Simulation summary

GGA-PBE predicts that TiMoC₂ [R3̄m, No. 166] has a mean atomic volume of 10.2 Å³/atom.
GFN1-xTB (tight binding) predicts that zirconium-site hafnium in zirconium monosulfide [Pmmn, No. 59] (biaxial ε∥ = +1% on (100), 12.5% Hf) (remark: doubtful: it relaxed to a cell whose proportions differ from the given one's by over 8%) has an average DOS within approximately ±0.4 eV of the Fermi level of 3.044 states/eV per atom.
GGA-PBEsol predicts that RuNbO4 [Cmmm] has an average DOS within approximately ±0.4 eV of the Fermi level of 0.655 states/eV per atom.
rev-vdW-DF2 gives a (110) slab of TaMo₄ [I4/m, No. 87] (film 14.9 angstroms in thickness) (remark: doubtful: it includes the strain energy of another functional's geometry) a surface energy of 3.45 J m⁻².
RPBE predicts that Pb₄Zr₂HfSnO₁₂ [I4mm, No. 107] has a directional harmonic mean hole mass ⟨1/mh*⟩⁻¹ of 0.829 m_e.
MACE-MPA-0 (machine-learned potential) gives a (100) slab of epsilon-Ag₃Sn [Pmmn, No. 59] (film 7.3 angstroms in thickness) a surface energy of 0.57 J m⁻².
r²SCAN gives ordered HfTi₂Ta₀.₅Nb₀.₅O₈ [Imm2, No. 44] (remark: doubtful: it includes the strain energy of another functional's geometry) an E_f of -3.31 eV atom⁻¹.
HSE06 gives a (110) slab of rocksalt zinc monoxide [Fm3̄m, No. 225] (film 9.0 angstroms in thickness) a computed Eg of 1.55 eV. In experiments on bulk ZnO (wurtzite, P63mc), the band gap is 3.37 eV (bulk).
HSE06 predicts that a (112̄0) slab of thallium indium sulfide-II (film 5.8 angstroms in thickness) has a computed min. direct gap of 1.665 eV. As measured, bulk TlInS2 (monoclinic layered, C2/c) has a smallest direct gap of 2.28 eV (300 K, optical measurements).
HSE06@PBE gives a neutral oxygen-site vacancy (next to 2 Ga and 1 In) in ordered In₀.₅Ga₀.₅AlO₃ [P1, No. 1] (30-atom supercell) a computed maximum gap around the Fermi energy of 3.107 eV and a computed HOMO-LUMO gap of 3.107 eV.
GGA-PBEsol predicts that the (110) surface of AlSb [F-43m] (13.1 Å film) has a valence band maximum below the vacuum level of 4.86 eV. In experiments on it, the ionisation energy is 5.22 eV (single crystal, (110) face, 2e+17 carriers per cm³, 300 K, p-type, photoemission threshold).
HSE06@PBE predicts that the (010) surface of GeHfO4 [P21/m] (5.8 Å film) has a computed min. direct gap of 6.203 eV.
GGA-PBE predicts that a sheet of diarsenic triselenide has an electron affinity χ of 3.72 eV.
optB88-vdW gives Cd₃F₂Br₂Cl₂ [Fmmm, No. 69] an enthalpy of mixing ΔH_mix from the I4/mmm end members Cd₃F₂Br₄ and Cd₃F₂Cl₄ of -2.235 meV per atom.
GGA-PBE gives neutral oxygen at an interstitial site in wurtzite magnesium telluride [P6₃mc, No. 186] (36-atom supercell) a maximum host-atom displacement of 0.861 Å.
GGA-PBE gives carbon-site phosphorus (next to 6 W) in TiW₃C₂N₂ [P3m1, No. 156] (sublattice concentration 1/8) (remark: doubtful: it includes the strain energy of another functional's geometry) a substitution energy E_sub of 2.16 eV.
GGA-PBEsol gives Fe2PtPd [Pmmm] a mean atomic volume of 13.3 Å³/atom.
rSCAN predicts that a neutral silicon-site vacancy in willemite-II trisilicon tetranitride (28-atom supercell) has a net spin magnetic moment per cell of 4 μB and a highest spin moment of any atom of 0.266 μB.
GGA-PBE gives Te₅Se [P1, No. 1] an E_f of 0.00 eV atom⁻¹.
HSE06@PBE predicts that In₂GaP₃ [Imm2, No. 44] has a computed min. direct gap of 1.785 eV.
GGA-PBE predicts that cadmium-site gold (site 2 of 2) in ordered Cd₀.₅Mg₀.₂₅Zn₀.₂₅Te [I4̄, No. 82] (sublattice concentration 1/8) has a substitution energy E_sub of 1.51 eV.
rev-vdW-DF2 predicts that a (110) slab of ordered Hf₀.₅Ti₀.₅N [P4/mmm, No. 123] (film 8.8 angstroms in thickness) has a surface energy of 1.77 J m⁻².
GGA-PBE predicts that oxygen-site fluorine (site 2 of 2) in hollandite KIr₄O₈ [I4/m, No. 87] (6.25% F doping) has an average DOS within approximately ±0.4 eV of the Fermi level of 0.484 states/eV per atom.
GGA-PBE predicts that Fe₃Co₂Ni [P4/mmm, No. 123] has an average DOS within approximately ±0.2 eV of the Fermi level of 1.079 states/eV per atom, a spin polarization around the Fermi energy of -71.46 %, a Hill-averaged shear modulus GH of 56.27 GPa, a Hill Young's modulus EH of 153.2 GPa, an elastic constant C11 of 210.1 GPa and an elastic constant C12 of 178.7 GPa.
vdW-DF2 gives InGaN2 [Cm] a computed Eg of 0.58 eV. As measured, In0.5Ga0.5N (alloy, wurtzite, P63mc) has a band gap of 1.75 eV (film, 295 K, optical absorption).
r²SCAN predicts that a neutral cobalt antisite on the iron site in FeCoB [Ima2, No. 46] (+1.5% equibiaxial strain parallel to (001) ({100} of the underlying tetragonal lattice), 24-atom simulation cell, pure elements as reservoirs) (remark: doubtful: it includes the strain energy of another functional's geometry) has a defect formation energy of 0.07 eV.
LDA predicts that ordered CdIn₁.₅Ga₀.₅S₄ [C2, No. 5] has a directional harmonic mean hole mass ⟨1/mh*⟩⁻¹ of 0.452 m_e.
GGA-PBE gives a (001) slab of titanium(IV) oxide-B (film 19.0 angstroms in thickness) (remark: doubtful: the k-points may have missed a band edge, or a crossing of bands) a valence band maximum below the vacuum level of 6.95 eV. As measured, TiO2 (P42/mnm) has an ionisation energy of 7.57 eV (single crystal, (001) face, UPS work function plus XPS valence-band edge).
LDA+U predicts that lithium-site cobalt in InLiO [P4/mmm, No. 123] (25% Co doping) has a net spin magnetic moment per cell of 1.312 μB and a highest spin moment of any atom of 1.306 μB.
GGA-PBEsol predicts that a sheet of In₆Se₅S has a unit-cell edge length a of 6.856 Å, a unit cell dimension b of 11.88 Å, a nearest-neighbor distance averaged over all atoms of 2.597 Å, a vertical distance between the top and bottom atoms of 5.371 Å and a mean separation ⟨d⟩ between sulfur and its 3 closest neighbors of 2.526 Å.
HSEsol gives tungsten-site chromium in a sheet of WSSe (25% Cr doping) (remark: doubtful) a valence band maximum below the vacuum level of 5.55 eV.
GGA-PBEsol gives a (110) slab of copper [Fm3̄m, No. 225] (film 7.6 angstroms in thickness) a work function of 4.56 eV. Experimentally, it has a work function of 4.7 eV (fcc, (110) face).